DFT results

r2SCAN gives MoN2Ti3 [Imm2] (-3% biaxial (100) strain at constant perpendicular cell length) a ⟨d_NN⟩ of 2.012 Å, a shortest Ti–X distance (X in the first shell) of 1.967 Å and a maximum first-shell bond length around titanium of 2.086 Å.
PBE predicts that β-N4Si3 [P63/m] (+0.5% biaxial strain parallel to (0001)) has a volume per atom of 11 A^3/atom. In the lab, unstrained N4Si3 (P63/m) shows a volume of 10.39 Å³/atom (200 K, diffraction).
PET-OMat-S (machine-learned potential) predicts that BiTaTe4 [P-6m2] (remark: doubtful: it includes the strain energy of another functional's geometry) has a heat of formation of -0.1 eV/atom.
r2SCAN gives cubic NV a volume per atom of 9 A^3/atom. When it is measured, the volume is 8.82 Å³/atom (293 K, diffraction).
PBE gives ordered Zr0.5Ti0.5NbN2 [C2/m] (-1% uniaxial deformation along [100]) a volume per atom of 11 A^3/atom.
PBE predicts that CGePb2 [P3m1] (remark: doubtful) has an electronic density of states near the Fermi level (within about 0.2 eV) of 0.294 states/eV per atom.
PBE predicts that In4O4SeTe [C2/m] has a volume per atom of 20 A^3/atom.
PET-MAD-S 1.6+D3(BJ) (machine-learned potential) gives α-O2Pt [P-3m1] (+3.6% biaxial (0001) strain at constant perpendicular cell length) a lowest zone-center optical phonon frequency (negative if imaginary) of 475.6 cm^-1.
r2SCAN gives Cd3In3Y2 [P-6m2] (remark: doubtful: it includes the strain energy of another functional's geometry) a heat of formation of -0.1 eV/atom.
LDA predicts that Ge2Te5Y2 [P-3m1] has an orientationally averaged effective hole mass (harmonic average) of 1.216 m0.
r2SCAN+D3(BJ) predicts that AsO4P [Pnma] has a volume per atom of 12 A^3/atom. Experimentally, it has a volume of 12.71 Å³/atom (diffraction).
PET-OMat-S (machine-learned potential) gives CHfPbSn [P3m1] (remark: doubtful: it includes the strain energy of another functional's geometry) a heat of formation of 0.3 eV/atom.
PET-OMat-S (machine-learned potential) gives GaSb2Y [C2221] a lowest zone-center optical phonon frequency (negative if imaginary) of 35.44 cm^-1.
MACE-MPA-0 (machine-learned potential) gives TaNb2CN2 [Imm2] (-1.5% biaxial strain in the (001) plane) a volume per atom of 11 A^3/atom.
PBE predicts that CoHf2Ir3Si4 [C222] has a volume per atom of 15 A^3/atom.
PET-OMat-S (machine-learned potential) gives Mo2P [I41/amd] a volume per atom of 16 A^3/atom.
HSE06@PBE predicts that CsCl-type AuCs (-2.4% uniaxial deformation along [001]) has a calculated E_g (direct) of 1.913 eV.
GFN1-xTB (tight binding) predicts that Al6AsP5 [Cm] has a Hill shear modulus of 24.88 GPa and an E_VRH of 64.71 GPa.
PBEsol predicts that CGeSn4 [P3m1] has a heat of formation of 0.7 eV/atom.
revPBE gives BaBe3O4 [P-62c] an average electron effective mass of 0.49 m0.
PBE gives AlIn5N6 [Cm] a lowest zone-center optical phonon frequency (negative if imaginary) of 86.57 cm^-1.
PBEsol predicts that ordered AlAs0.5Sb0.5 [P3m1] has a calculated E_g (direct) of 0.191 eV.
PBE predicts that Fe [I4/mmm] (+0.8% biaxial strain parallel to (001)) has a relative change in the (001) interplanar spacing of -0.604 %.
r2SCAN predicts that WAlN2 [P3m1] has a lattice constant a of 2.978 Å, a unit cell dimension c of 5.776 Å, a mass density of 8.940 g/cm^3, a ⟨d_NN⟩ of 1.895 Å, a shortest Al–X distance (X in the first shell) of 1.838 Å and a maximum first-shell bond length around aluminum of 1.868 Å.